- ScAlO3 (scandium aluminum oxide) [R3c, #161]: MACE-MPA-0+D3(BJ) (machine-learned potential) volume per atom 9.8 Å³ per atom [observed: ScAlO3 (Pnma): volume = 9.30 Å³/atom (diffraction)]
- W2SSe3 [Pmn21], sheet, 3 layers: PBE+D3(BJ) cleavage energy 0.61 J/m²
- AlGa3Sb4 (aluminum gallium antimonide) [P-43m, #215], Ge-on-Sb substitution, Ge doping level: 25%: RPBE (remark: doubtful) total magnetic moment per cell 0.000 μ_B, largest atomic spin magnetic moment 0.000 μ_B
- Fe2O3 (iron oxide) [R-3c, #167], (0001) surface plane, film 8.9 angstroms in thickness: PBE surface formation energy 1.05 J/m² [observed: Fe2O3 (R-3c): mean surface energy = 1.357 J/m²]
- rhombohedral perovskite CsGeBr3 (11-20), film 16.0 angstroms in thickness: revPBE IP 5.48 eV
- Pd2SnGe [Pmn21], (100) surface, 7.1 Å film: PBEsol WF 4.49 eV
- Zn2SSe [R3m], (11-20) surface, 4.0 Å film: WC (remark: doubtful: it includes the strain energy of another functional's geometry) surface formation energy 0.43 J/m²
- ε-HfH2 [I4/mmm], neutral Hf vacancy, 48-atom cell: PBEsol density of states N(E) averaged over approximately EF ± 0.4 eV 0.201 states/eV per atom
- GeSi3C3Sn (11-20) [R3m, #160], film 5.0 angstroms in thickness: PBEsol WF 4.58 eV
- BaIn2Al2 [Imm2], (010) surface, 9.5 Å film: PET-OMAD-S (machine-learned potential) surface formation energy 0.63 J/m²
- In5P4As [R3m, #160]: LDA E_form -0.21 eV per atom
- TaCrN2 (tantalum chromium nitride) [P-6, #174]: PBE total magnetic moment per atom 0.28 μ_B/atom
- SnPt2Se6 (tin platinum selenide) [C2/m, #12], nanosheet, 1-layer slab: LDA (remark: doubtful: it includes the strain energy of another functional's geometry) E_form -0.33 eV per atom
- hexagonal close-packed Pd (0001), film 9.3 angstroms in thickness: PBEsol calculated energy gap 0.00 eV [observed: bulk Pd (phase not stated): band gap = 0 eV (a metal, no gap)]
- HfCaO2F2 [R3m, #160]: PBEsol volume per atom 12.0 Å³ per atom
- Al3Ga2As4Sb [R3m, #160]: PET-MAD-S 1.6 (machine-learned potential) lowest zone-center optical phonon frequency (negative if imaginary) 44.56 1/cm
- Nb5Te4 (niobium telluride) [I4/m, #87]: PBE (remark: doubtful: it includes the strain energy of another functional's geometry) E_form -0.32 eV per atom
- body-centered cubic Ru: PBE unit-cell edge length a 3.053 Å, density 11.79 g/cm³, average nearest-neighbor distance 2.644 Å, mean separation ⟨d⟩ between ruthenium and its 8 closest neighbors 2.644 Å [observed: Ru (hcp, P63/mmc): density = 12.3 g/cm³ (300 K)]
- Hf2ZrC3 [P-3m1]: PBEsol unit-cell edge length a 3.272 Å, lattice constant c 8.014 Å
- In2AlN3 (indium aluminum nitride) [Cmc2_1, #36], (1 0 0) surface plane, film 5.1 angstroms in thickness: PBE surface formation energy 1.50 J/m²
- ZrTiSi4 (zirconium titanium silicide) [Pm, #6]: PBEsol volume per atom 15.1 Å³ per atom
- Li-Bi compound LiBi [P4/mmm, #123]: PET-OMat-S (machine-learned potential) Voigt–Reuss–Hill shear modulus 8.00 GPa, Hill-averaged Young's modulus 22.27 GPa, elastic constant C11 70.10 GPa, elastic constant C12 31.79 GPa, elastic constant C13 16.63 GPa, elastic constant C33 49.40 GPa
- Pb2HfSnO6 (lead hafnium tin oxide) [P4mm, #99]: PBEsol volume per atom 13.9 Å³ per atom
- claudetite I (As2O3), nanosheet, 1-layer slab: HSE06@PBE calculated minimum vertical band gap 5.543 eV [observed: bulk As2O3 (monoclinic, P21/c): band gap = 4.0 eV]